Calculated properties

With rev-vdW-DF2, we obtain for TiPtSe4 (P2/m) a cell volume per atom of 21.7 A^3/atom.
With PET-MAD-S 1.6 (machine-learned potential), we obtain for Sr2HfRuO6 (P4/mbm) ((001) in-plane biaxial strain of +2%) a cell volume per atom of 13.2 A^3/atom.
With SevenNet-0 (machine-learned potential), we obtain for YScGa2N4 (Cm) a cell volume per atom of 11.7 A^3/atom.
Calculations on W2Ti2C3Si (P-3m1) with DFT (r2SCAN) yield a cell volume per atom of 11.5 A^3/atom.
With PBE+D3(BJ), we obtain for W4Se7Te (P3m1) a cell volume per atom of 20.4 A^3/atom.
With DFT-LDA, we obtain for Cs2PbClF6 (Fm-3m) a cell volume per atom of 20.2 A^3/atom.
With PBEsol+D3(BJ), we obtain for PbSi2C3 (Imm2) a cell volume per atom of 12.3 A^3/atom.
Calculations on ScIn3N4 (Pm) with PET-OMat-S (machine-learned potential) yield a cell volume per atom of 15.7 A^3/atom.
With DFT (PBEsol), we obtain for InZnSiN3 (Cc) a cell volume per atom of 11.8 A^3/atom.
With DFT (PBE), we obtain for TmCo4B4 (P42/nmc) a cell volume per atom of 9.6 A^3/atom.
Calculations on Ge3Si (P3m1) with DFT (PBEsol) yield a cell volume per atom of 22.0 A^3/atom.
Calculations on Ba2SrZr3O9 (P4/mmm) with rigid-ion Morse (force field) yield a cell volume per atom of 14.6 A^3/atom.
With MACE-MPA-0 (machine-learned potential), we obtain for La3FeAl2O9 (Cmmm) a cell volume per atom of 11.5 A^3/atom.
With DFT (r2SCAN), we obtain for Ni3GeSi2 (Pm) a cell volume per atom of 11.9 A^3/atom.
Calculations on CdCl2 (R-3m) with DFT-LDA yield a cell volume per atom of 23.4 A^3/atom. Experiment gives it a volume of 24.94 Å³/atom (diffraction).
Calculations on CdZnW2O8 (P2) with DFT (PBE) yield a cell volume per atom of 12.3 A^3/atom.
Calculations on GeSi2O6 (C222) with DFT (PBEsol) yield a cell volume per atom of 14.6 A^3/atom.
With DFT (PBE), we obtain for W3SeO12 (Pmm2) a cell volume per atom of 13.9 A^3/atom.
With GFN1-xTB (tight binding), we obtain for CoNiSi2 (Pmn21) a cell volume per atom of 12.8 A^3/atom.
Calculations on CdZnSSe (P3m1) with DFT (PBE) yield a cell volume per atom of 24.8 A^3/atom.
Calculations on TiIr2NiSi4 (Pm) with DFT (PBE) yield a cell volume per atom of 14.2 A^3/atom.
With DFT (PBEsol), we obtain for W3Mo5N8 (P-3m1) (at 6 GPa) a cell volume per atom of 9.7 A^3/atom.
Calculations on MgNiO2 (R-3m) with rigid-ion Morse (force field) yield a cell volume per atom of 9.4 A^3/atom.
Calculations on NaMoN3 (Pm-3m) with PET-MAD-S 1.6 (machine-learned potential) yield a cell volume per atom of 12.3 A^3/atom.
With SevenNet-l3i5 (machine-learned potential), we obtain for NiCl2 (P42nm) a cell volume per atom of 18.2 A^3/atom. As measured, NiCl2 (R-3m) has a volume of 20.31 Å³/atom (diffraction).
With GFN1-xTB (tight binding), we obtain for InGaPAs (R3m) a cell volume per atom of 24.4 A^3/atom.
With rSCAN, we obtain for delta-TiH2 (Fm-3m) a cell volume per atom of 7.1 A^3/atom. In the lab, it shows a volume of 7.25 Å³/atom (diffraction).
Calculations on W3MoS5Se3 (Pm) (under 4 GPa) with rev-vdW-DF2 yield a cell volume per atom of 17.8 A^3/atom.
Calculations on WMo3N4 (P-6m2) with DFT-LDA yield a cell volume per atom of 9.7 A^3/atom.
With DFT-LDA, we obtain for SnSi2CGe2 (P3m1) a cell volume per atom of 17.5 A^3/atom.
Calculations on Ba2LaCu3O7 (Pmmm) (uniaxially strained by +1% along [001]) with PET-OMAD-S (machine-learned potential) yield a cell volume per atom of 13.6 A^3/atom.
Calculations on AgNbWO6 (R3) with SevenNet-0 (machine-learned potential) yield a cell volume per atom of 13.5 A^3/atom.